Hf₄ZnSn in C2/m by DFT-PBEsol -> volume 20.2 Å^3/atom
YGaO₃ in R32 by DFT-PBE (remark: doubtful: it includes the strain energy of another functional's geometry) -> heat of formation -2.55 eV per atom
Ru₃Sb₄ in C2/m, +2.25% axial strain along [010] at fixed cross-section by DFT-PBE -> density of electronic states g(E) within roughly 0.2 eV on either side of the Fermi level 0.576 states/eV per atom
ordered Zr₀.₅Ti₀.₅Ge in Pmma, +4.5% shear, axes [010] and [001] by DFT-PBEsol -> computed band gap 0.00 eV
HfCo₃B₂ in P6/mmm by DFT-PBE (remark: doubtful) -> density of electronic states g(E) within roughly 0.2 eV on either side of the Fermi level 0.413 states/eV per atom
HgZnTe2 in P-4m2, -4.5% uniaxial strain along [001], other dimensions held by DFT-PBE (remark: doubtful) -> computed band gap 0.24 eV
In₂Y₃Al₃N₈ in Cm by DFT-PBE -> volume 14.7 Å^3/atom
Rb2MnSe2 in Ibam by DFT-PBE -> volume 34.1 Å^3/atom; vs expt.: volume 33.13 Å³/atom (diffraction)
AgAuSSe in R3m by DFT-r2SCAN -> heat of formation 0.10 eV per atom
bismuth chromite in R32, uniaxial strain ε = -3% along [0001] by PBE+U -> highest spin moment of any atom 2.943 μ_B; vs expt.: unstrained BiCrO3 (C2/c): ordered moment 2.55 μB (for Cr, by neutron diffraction)
CrFeCo₄Ge₂ in R3̄m, biaxial ε∥ = +1%, (0001) plane by DFT-PBEsol -> cell parameter a 4.046 Å, unit-cell edge length c 19.48 Å, density 8.818 g/cm3, mean nearest-neighbour (NN) spacing 2.425 Å, shortest center-to-vertex distance in the Ge coordination polyhedron 2.426 Å, longest Ge bond length in the first coordination shell 2.872 Å
ordered AlAs₀.₅Sb₀.₅ in R3m by PET-MAD-S 1.6 (machine-learned potential) -> heat of formation -0.40 eV per atom
indium(I) oxide in Pn3̄m by revPBE -> density of electronic states g(E) within roughly 0.2 eV on either side of the Fermi level 0.551 states/eV per atom
Ru2GeSi in P4/mmm, -2% biaxial strain in the (110) plane by DFT-PBEsol -> volume 12.7 Å^3/atom
GeSb2S4 in I-4m2 by rSCAN -> volume 23.0 Å^3/atom
ordered W₀.₂₅Mo₀.₇₅N in P3m1, P3m1 chemical order, 6% hetero-pairs by DFT (LDA) -> volume 9.7 Å^3/atom
ordered Mg₀.₅Zn₀.₅O in P3m1, biaxial ε∥ = -2.25%, (0001) plane by GW (G0W0 from PBEsol) -> computed band gap 3.63 eV; vs expt.: Mg0.5Zn0.5O (alloy, P63mc): band gap 4.5 eV (film)
MoHfS4 in P-6m2 by PBE+D3(BJ) (remark: doubtful) -> density of electronic states g(E) within roughly 0.2 eV on either side of the Fermi level 0.141 states/eV per atom
Ge₃C₂S₂ in P3, biaxial ε∥ = +3%, (0001) plane by DFT-PBEsol -> density of electronic states g(E) within roughly 0.4 eV on either side of the Fermi level 0.191 states/eV per atom, strain energy 3.885 meV per atom, mean in-plane normal stress in the tension-positive convention 1.203 GPa
SnTi3N4Cl4 in Cmm2 by PBE+D3(BJ) -> density 3.679 g/cm3, mean nearest-neighbour (NN) spacing 2.149 Å, cell parameter a 6.652 Å, lattice constant b 7.931 Å, unit-cell edge length c 7.871 Å
MgCd₃Zn₄O₈ in P3m1 by MACE-MPA-0 (machine-learned potential) -> heat of formation -1.53 eV per atom
ordered MoS₁.₅Te₀.₅ in Imm2 by PBE+D3(BJ) -> density 6.003 g/cm3, mean nearest-neighbour (NN) spacing 2.450 Å, cell parameter a 3.229 Å, lattice constant b 25.65 Å, unit-cell edge length c 5.553 Å, average distance from the Mo site to its 6 nearest neighbors 2.481 Å
ordered Al₀.₇₅Ga₀.₂₅P in Cm, uniaxial strain ε = +2.4% along [010] by PET-MAD-S 1.6 (machine-learned potential) -> volume 20.8 Å^3/atom
manganese thiophosphate in C2/m, +1.5% axial strain along [010] at fixed cross-section by rev-vdW-DF2 -> effective mass of electrons 1.81 m0
LaYTi₂O₆ in P4/mmm, same cell size and shape as LaYAl₂O₆ by DFT-PBE -> density of electronic states g(E) within roughly 0.2 eV on either side of the Fermi level 0.352 states/eV per atom
zinc-blende Si₀.₅Ge₀.₅ by SCAN -> heat of formation 0.03 eV per atom
Cu₂GeO₂ in C2/c by DFT-PBE -> wavenumber of the lowest-lying optical phonon at the Brillouin zone centre (negative if imaginary) 33.83 cm-1
ScGa₃O₆ in R3̄, same cell size and shape as ScIn₃O₆ by DFT-PBE -> mean nearest-neighbour (NN) spacing 2.054 Å, average distance from the Ga site to its 6 nearest neighbors 2.143 Å
ZnHgBr4, sheet, +3.6% biaxial strain in its plane by DFT-PBEsol (remark: without LO-TO splitting) -> ω_max(Γ) 168 cm-1
silver sulfoiodide in R3 by r2SCAN+D4 -> hole effective mass (harmonic mean over directions) 1.130 m0, Voigt–Reuss–Hill shear modulus 11.88 GPa, Young's modulus E in the Hill approximation 33.09 GPa, elastic stiffness constant C11 74.93 GPa, elastic stiffness constant C12 48.37 GPa
ordered W₀.₅Mo₁.₅N in Imm2, biaxial ε∥ = +3%, (001) plane by DFT-PBEsol -> longest W bond length in the first coordination shell 2.157 Å, strain perpendicular to the (001) plane -4.433 %
4H-zinc(II) sulfide, biaxial ε∥ = +1.6%, (0001) plane by DFT-PBE -> computed direct band gap 1.919 eV; vs expt.: unstrained ZnS (4H, P63mc): band gap 3.85 eV